Calculated properties

ErPdSb [F-43m]; PBE+D3; E_form: -1.1 eV atom⁻¹
hexagonal P4O10; BEEF-vdW, with its ensemble's spread; E_form: -1.9 eV atom⁻¹ [experiment: formation enthalpy = -360 kcal/mol for P2O5 (M form, 291 K, from white P, combustion calorimetry)]
cubic Sc2O3 [Ia-3, cubic]; HSE06+D3; E_form: -3.8 eV atom⁻¹ [experiment: formation enthalpy = -1908.7 kJ/mol (298 K)]
KV2O4(IO3)3 [Ima2]; optB86b-vdW; E_form: -1.3 eV atom⁻¹
m-GaTe; revPBE+D3; E_form: -0.3 eV atom⁻¹ [experiment: formation enthalpy = -78 kJ/mol (298 K, calorimetry)]
OsO2 [P42/mnm, tetragonal]; PBEsol; E_form: -1.0 eV atom⁻¹ [experiment: formation enthalpy = -294.7 kJ/mol (298 K, Kubaschewski thermochemical tables)]
CoB [Pnma, orthorhombic]; LDA; E_form: -0.5 eV atom⁻¹
alpha-WB [I41/amd, tetragonal]; r²SCANh; E_form: -0.4 eV atom⁻¹ [experiment: formation enthalpy = -0.368 eV/atom (tetragonal, 298 K)]
RhPb [P6/mmm, hexagonal]; PBE+D3; E_form: 0.0 eV atom⁻¹ [experiment: formation enthalpy = -33 kJ/mol (high-temperature direct synthesis calorimetry)]
Tl2Te3 [Cc, monoclinic]; HSE06, corrected for spin-orbit coupling; E_form: -0.1 eV atom⁻¹ [experiment: Tl2Te3 (C2/c): formation enthalpy = -90.2 kJ/mol (at 298 K, by electromotive force measurements)]
MnSn2 [I4/mcm, tetragonal]; PBEsol; E_form: 0.0 eV atom⁻¹ [experiment: formation enthalpy = -27.4 kJ/mol (tetragonal, 298 K)]
GdIr2 [Fd-3m, cubic]; LAK; E_form: -0.8 eV atom⁻¹ [experiment: formation enthalpy = -210 kJ/mol (powder, direct synthesis calorimetry)]
NaI [Fm-3m, cubic]; r²SCAN+D3; E_form: -1.5 eV atom⁻¹ [experiment: formation enthalpy = -287.7 kJ/mol (compiled standard enthalpy)]
CuAlTe2 [I-42d, tetragonal]; vdW-DF-cx; E_form: -0.3 eV atom⁻¹
Ba2B6O9(OH)4 [P21, monoclinic]; BLYP; E_form: -2.3 eV atom⁻¹
L21 Cu2MnAl; PET-OMATPES (a learned potential that was trained on r²SCAN), at its own relaxed structure and not DFT's; E_form: -0.3 eV atom⁻¹